Calculations on delafossite ScCuO<sub>2</sub> in No. 166 (pressure: 4.5 GPa) with r2SCANh yield a theoretical smallest direct gap of 3.300 eV. As measured, ScCuO2 (3-layer polytype, R-3m) at ambient pressure has an optical gap of 3.88 eV (powder, UV-vis absorption spectra).
Calculations on KHS (potassium sulfhydrate) in No. 11 with PBEsol yield a theoretical smallest direct gap of 3.246 eV.
Calculations on ordered Mg<sub>2</sub>Hf<sub>0.5</sub>Ti<sub>0.5</sub>O<sub>4</sub> in No. 12 with HSE06+D3(BJ) yield a theoretical smallest direct gap of 4.701 eV.
Calculations on MgAl<sub>2</sub>SnO<sub>6</sub> in No. 164 ((0001) in-plane biaxial strain of -1%) with HSE06 yield a theoretical smallest direct gap of 1.387 eV.
Calculations on PbCdSeTe in No. 160 ((0001) in-plane biaxial strain of -1%) with RPBE yield a theoretical smallest direct gap of 0.907 eV.
Calculations on SnPtS4 in P3m1 (+1.6% biaxial strain in the (0001) plane) with PBE0 yield a theoretical smallest direct gap of 2.806 eV.
Calculations on Cd<sub>6</sub>SeTe<sub>5</sub> in No. 156 with PBE0@PBE yield a theoretical smallest direct gap of 1.913 eV.
With LDA, we obtain for SnGe3SSe3 in Pm a theoretical smallest direct gap of 0.669 eV.
With GW (G0W0@PBE), we obtain for ordered Mg<sub>0.5</sub>Cd<sub>0.5</sub>SnO<sub>3</sub> in No. 146 ((0001) in-plane biaxial strain of +2%) a theoretical smallest direct gap of 2.726 eV.
Calculations on Sc<sub>2</sub>O<sub>3</sub> (scandium sesquioxide) in No. 160 (+2.4% uniaxial strain parallel to [11-20]) with PBEsol0 yield a theoretical smallest direct gap of 5.881 eV. In experiments on unstrained Sc2O3 (Ia-3), the optical gap is 5.65 eV (polycrystal, Tauc analysis of the UV absorption edge).
Calculations on KLaZr2O6 in Pmm2 with PBE0@PBE yield a theoretical smallest direct gap of 6.207 eV.
With LDA, we obtain for AlBN<sub>2</sub> in No. 6 (+2.4% biaxial strain parallel to (001), zero out-of-plane strain) a theoretical smallest direct gap of 2.984 eV.
With LDA, we obtain for GaB3P4 in P-43m a theoretical smallest direct gap of 0.353 eV.
Calculations on ordered Hf<sub>0.5</sub>Ti<sub>0.5</sub>O<sub>2</sub> in No. 11 (fixed HfZrO<sub>4</sub> cell) with PBE yield a theoretical smallest direct gap of 2.588 eV.
Calculations on ordered In<sub>0.5</sub>GaAl<sub>0.5</sub>O<sub>3</sub> in No. 8 with PBEsol yield a theoretical smallest direct gap of 2.444 eV.
Calculations on ordered GaP<sub>0.5</sub>As<sub>0.5</sub> in No. 26 (uniaxial ε_[010] = +3.6%, ε<sub>⊥</sub> = 0) with PBE yield a theoretical smallest direct gap of 0.490 eV. Measurements on GaP0.5As0.5 (alloy, F-43m) find a smallest direct gap of 2.04 eV (polycrystal, 1e+17 carriers per cm³, 300 K, electroreflectance).